DFT results

crystal  symmetry  system  functional  enthalpy of formation [eV per atom]  experiment
tetragonal H₄LuY  #129  (2+2) SL  r²SCAN+D3(BJ)-ATM  -0.81  -
tetragonal CuNiZn₂  #123  -  r²SCAN+rVV10  -0.18  -
ScGa3Al2  P-3m1  -  WC  -0.27  -
Al2Y  I4/mmm  -  MACE-MPA-0 (machine-learned potential)  -0.26  Al2Y (Fd-3m): formation enthalpy = -160.4 kJ/mol (Calvet calorimetry)
rhombohedral CrNTi₂  #166  -  PET-OMat-S (machine-learned potential)  -0.78  -
cubic IrW₃  #223  -  r2SCAN  -0.01  -
cubic InMgScY  #216  -  AM05  -0.34  -
trigonal Mg₄O₈PbSi  #156  -  PBEsol  -2.29  -